Simulation summary

Formula  Space group  System  Theory  Result  observed
RhReAs2Te2  No. 18  -  r2SCAN  high-frequency relative permittivity 23.31  -
Rb3BN2  No. 15  -  HSE06  calculated Eg (direct) 2.69 eV  -
Lu-Rh-Cd compound Lu2Rh3Cd  No. 164  -  r2SCAN  formation energy per atom -0.8 eV atom⁻¹  -
Zr2Te  P4/nmm  -  anisotropic Eliashberg theory in PBEsol  critical temperature within the anisotropic Migdal–Eliashberg formalism 0.0 K  -
Cs2BrClF2  No. 123  -  HSE06  calculated Eg (direct) 4.28 eV  -
LaIrP  I41md  -  PET-MAD  thermal pressure coefficient at room temperature from a machine-learning potential 3.71 MPa/K  -
LiSr4B3N6  No. 229  -  r2SCAN+rVV10  mean atomic volume 15 A^3/atom  volume 14.80 Å³/atom (diffraction)
K2TlSbO3  No. 146  -  r2SCAN+rVV10  mean atomic volume 21 A^3/atom  -
ordered Hf0.5Zr0.5B  No. 38  -  anisotropic Eliashberg theory in PBEsol  critical temperature within the anisotropic Migdal–Eliashberg formalism 1.3 K  -
A15 Mo3Si  No. 223  -  LDA  spin-fluctuation repulsion parameter μₛ 0.06  -
Na3AlF6  Ia-3d  no spin  r2SCAN+rVV10  mean atomic volume 13 A^3/atom  Na3AlF6 (P21/c): volume 11.79 Å³/atom (295 K, diffraction)
SrAu2  P6/mmm  wavelength: 633, thickness: 10  PBEsol  minimum plasma energy over polarizations 4.20 eV; spectral width of the transparent region above the lowest plasmon frequency 0.00 eV; R at 633 nm 48 %; LSPR quality factor −ε′/ε″ (λ = 633 nm) 0.43; CIELAB L* 76; a* -9  -